Computed values

When KNH2 (No. 11) is calculated with vdW-DF3-opt2, the average volume per atom is 12.8 Å³/atom. Measurements on it find a volume of 13.86 Å³/atom (diffraction).
We ran DFT (r2SCAN) on CoRh4Cd2SiB2 (P4/mbm) and found that its average volume per atom is 12.4 Å³/atom.
When Al17HfCa48 (No. 2) is calculated with DFT (r2SCAN), the average volume per atom is 32.4 Å³/atom.
We ran DFT (r2SCAN) on Li2NiZnSb2 (Pna21) and found that its average volume per atom is 18.3 Å³/atom.
We ran r2SCAN+rVV10 on Be7P3ON9 (Pmm2) and found that its average volume per atom is 7.7 Å³/atom.
We ran r2SCAN+rVV10 on Sn4Zn3CdN8 (No. 5) and found that its average volume per atom is 13.8 Å³/atom.
When CdBa2Li2Te2SeF2 (No. 44) is calculated with DFT (r2SCAN), the average volume per atom is 25.6 Å³/atom.
When Fe2(TeO3)3 (P63/m) is calculated with DFT (r2SCAN), the average volume per atom is 15.3 Å³/atom.
When RhLa (No. 194) is calculated with DFT (r2SCAN), the average volume per atom is 29.4 Å³/atom.
We ran DFT (r2SCAN) on Ta7Li4PoO22 (No. 148) and found that its average volume per atom is 12.3 Å³/atom.
We ran r2SCAN+U on VAuO3 (No. 52) and found that its average volume per atom is 20.3 Å³/atom.
When Nb5B6 (Cmmm) is calculated with DFT (r2SCAN), the average volume per atom is 10.8 Å³/atom.
When MoGd6O12 (No. 148) is calculated with DFT (r2SCAN), the average volume per atom is 14.1 Å³/atom.
When AuIr18Ni8 (No. 71) is calculated with DFT (r2SCAN), the average volume per atom is 13.3 Å³/atom.
We ran DFT (r2SCAN) on CeSiO (Cmcm) and found that its average volume per atom is 18.0 Å³/atom.
We ran hybrid DFT (HSE06) on Zn2NH2F3 (No. 5) and found that its average volume per atom is 15.3 Å³/atom.
When Cu2Si3O7 (No. 11) is calculated with r2SCAN+U+rVV10, the average volume per atom is 14.3 Å³/atom.
When Ni2V5Si (No. 25) is calculated with DFT (r2SCAN), the average volume per atom is 12.2 Å³/atom.
We ran DFT (r2SCAN) on MnNaSi2O6 pyroxene and found that its average volume per atom is 10.6 Å³/atom. In experiments on MnNaSi2O6 (C2/c), the volume is 10.60 Å³/atom (diffraction).
When KNaAc2N4H4 (Cm) is calculated with DFT (r2SCAN), the average volume per atom is 14.7 Å³/atom.
When V2TeO7 (P21212) is calculated with DFT (r2SCAN), the average volume per atom is 16.7 Å³/atom.
We ran DFT (r2SCAN) on Cu2Te (No. 164) and found that its average volume per atom is 19.6 Å³/atom.
We ran r2SCAN+rVV10 on Lu2TlB3 (P-3m1) and found that its average volume per atom is 14.5 Å³/atom.
When LuRbCs2H6 (No. 225) is calculated with DFT (r2SCAN), the average volume per atom is 22.7 Å³/atom.